First-principles data

Compound & Space group & Case & Method & Remark & Result & expt. \\
\hline
Al2PAs & P3m1 & - & r2SCAN & - & calculated band gap 1.69 eV & - \\
tetragonal Hf$_2$CaSr$_2$O$_7$ & I4mm & - & PBE+U & - & calculated smallest direct gap 3.990 eV & - \\
hcp Pd & P63/mmc & - & CHGNet 0.3.0 (machine-learned potential) & - & lowest optical phonon at the zone centre (negative if imaginary) 69.30 cm⁻¹ & - \\
tetragonal Zr$_2$SrBaO$_6$ & P4/mmm & - & PBEsol & doubtful: it includes the strain energy of another functional's geometry & energy of formation -3.39 eV/atom & - \\
orthorhombic CuCoTa & Imma & - & PET-OMat-S (machine-learned potential) & - & shear modulus (Hill average) 81.32 GPa; Young's modulus (Hill average) 213.4 GPa; Poisson's ratio (Hill average) 0.312; longitudinal speed of sound in a polycrystal 4.833 km/s; transverse speed of sound in a polycrystal 2.527 km/s; elastic Debye temperature 356.2 K & - \\
VCrH & Cm & +4.5% biaxial strain in the (001) plane & PW91 & - & density of states within about 0.2 eV of the Fermi level 0.640 states/eV per atom; mean Fermi velocity 2.960 10⁵ m/s & - \\
trigonal Pb$_2$Ag$_5$O$_6$ & P-31m & biaxially strained by -1.5% in the (11-20) plane & PET-OMat-S (machine-learned potential) & - & volume 15.7 Å³/atom & unstrained Pb2Ag5O6 (P-31m): volume = 15.03 Å³/atom (diffraction) \\
tetragonal TiCu$_2$MgTe$_4$ & I-4 & - & PBE & - & calculated smallest direct gap 0.900 eV & - \\
hexagonal Al$_2$NP & P-6m2 & - & RPBE & doubtful: it includes the strain energy of another functional's geometry & energy of formation 0.05 eV/atom & - \\
monoclinic Mg$_2$GeSiN$_4$ & P2$_1$ & - & LDA & - & hole mass (harmonic mean over directions) 1.570 m_e & - \\
hexagonal MnTe (manganese telluride) & P6$_3$/mmc & -1.5% equibiaxial strain in (0001), other strain components zero & PBEsol & doubtful & density of states within about 0.2 eV of the Fermi level 0.446 states/eV per atom & - \\
cubic ordered Cd$_{0.75}$Hg$_{0.25}$Se & P-43m & - & PET-OMAD-S (machine-learned potential) & - & shear modulus (Hill average) 14.87 GPa; Young's modulus (Hill average) 40.67 GPa; elastic constant C11 62.25 GPa; elastic constant C12 45.70 GPa; elastic constant C44 22.00 GPa; Poisson's ratio (Hill average) 0.368 & - \\
orthorhombic BeCdSSe & Pmm2 & - & mBJ & - & calculated band gap 2.66 eV & - \\
PbZrO3 & Amm2 & +1% biaxial strain in the (010) plane & PBEsol & - & lattice constant a 4.159 Å; lattice constant b 5.818 Å; lattice constant c 6.055 Å; density 7.853 g/cm³; mean distance to the nearest neighbour 2.101 Å; shortest distance from O to its first shell of neighbours 2.016 Å & PbZrO3 (Amm2): a = 4.134, b = 5.89, c = 5.897 Å (diffraction, on the paper's own axes); unstrained PbZrO3 (Pbam): density = 8.3 g/cm³ \\
gamma-cobalt orthosilicate & - & +3% equibiaxial strain in (001), other strain components zero & PBE & - & mean distance to the nearest neighbour 1.804 Å; shortest distance from Si to its first shell of neighbours 1.682 Å; longest distance from Si to its first shell of neighbours 1.682 Å & - \\
orthorhombic BaSiO$_3$ (barium metasilicate) & Amm2 & +2% equibiaxial strain in (001), other strain components zero & rigid-ion Morse (force field) & - & energy relative to the unstrained cell 8.614 meV/atom; mean in-plane stress, positive in tension 4.906 GPa & - \\